## Ta-Sn-Rh compound Ta12SnRh3 in Fm-3
PBEsol results
density of states N(E) averaged over approximately EF ± 0.4 eV: 0.900 states/eV per atom

## BeZnSeTe in Pmm2, -3% biaxial strain in the (010) plane, other dimensions held
PBEsol results
minimum optical phonon frequency ω_min at the Γ point (imaginary modes negative): 77.48 cm^-1

## HfZrTaS6, sheet
r2SCAN-L results
density of states N(E) averaged over approximately EF ± 0.2 eV: 0.354 states/eV per atom

## Cr5Co in Cmmm
PBEsol results
remark: not the ground state
net magnetic moment μ: 0.37 μB/atom

## fluorite CaF2, +3% (110) biaxial strain, out-of-plane dimension fixed
r2SCAN results
hole effective mass (harmonic mean over directions): 2.071 m0
E_strain: 14.33 meV atom⁻¹
mean in-plane normal stress in the tension-positive convention: 5.306 GPa

## AsSb in C2/m
rev-vdW-DF2 results
atomic volume: 26.4 A^3/atom
experiment: AsSb (R-3m): volume = 25.35 Å³/atom (diffraction)

## Au-Li compound AuLi2 in Immm
PET-OMAD-S (machine-learned potential) results
atomic volume: 14.9 A^3/atom

## B3N2P in Fmm2, pressurized to 1 GPa
HSE06+D3(BJ) results
calculated VBM–CBM gap: 1.08 eV

## Ce-Pd-Zn compound CePd2Zn3 in P6/mmm
r2SCAN results
net magnetic moment μ: 0.20 μB/atom

## Pt-Cu-Al compound PtCu2Al3 in P4/mmm
SevenNet-0 (machine-learned potential) results
formation energy: -0.49 eV atom⁻¹

## RbLi2BrCl2 in Immm
PBEsol results
remark: doubtful
hole effective mass (harmonic mean over directions): 1.396 m0

## CaBi2ZrO6 in P-6m2
HSE06 results
calculated density: 6.841 g/cc
average nearest-neighbor distance: 2.158 angstrom
lattice parameter a: 3.780 angstrom
cell parameter along the c axis: 12.66 angstrom
mean bond length between the Zr site and its 5 nearest neighbours: 2.099 angstrom

## K7Li5Sb4O16 in P2
PBEsol results
remark: doubtful
hole effective mass (harmonic mean over directions): 4.726 m0

## Co2B in I4/mcm, +1% uniaxial strain along [110]
HSE06 results
remark: doubtful: the cells may differ in a second way, such as a distortion that only some of them made, so their differences needn't come from the stated change
density of states N(E) averaged over approximately EF ± 0.2 eV: 0.173 states/eV per atom
spin polarisation in the vicinity of the Fermi level: 3.60 %
highest spin moment of any atom: 1.698 μB
E_strain: 0.407 meV atom⁻¹
longitudinal stress in uniaxial tension (+) or compression (−): 3.503 GPa
experiment: unstrained Co2B (tetragonal CuAl2-type, I4/mcm): ordered moment = 0.8 μB (for Co)

## Co-Ni compound Co5Ni3 in Cmmm, +1.5% [100] uniaxial strain
r2SCAN results
density of states N(E) averaged over approximately EF ± 0.2 eV: 0.857 states/eV per atom
spin polarisation in the vicinity of the Fermi level: -69.85 %
highest spin moment of any atom: 1.938 μB
E_strain: 0.392 meV atom⁻¹
longitudinal stress in uniaxial tension (+) or compression (−): 1.048 GPa

## platinum indium germanide Pt4In3Ge in I4/mmm
HSE06 results
calculated VBM–CBM gap: 0.00 eV